| compound | space group | theory | volume [Å³ per atom] | measured |
|---|---|---|---|---|
| tetragonal NaGdO$_{2}$ | No. 141 | SevenNet-l3i5 (machine-learned potential) | 14.6 | volume = 14.28 Å³/atom (diffraction) |
| monoclinic Fe$_{5}$Ni$_{2}$ | No. 12 | PBEsol | 10.9 | - |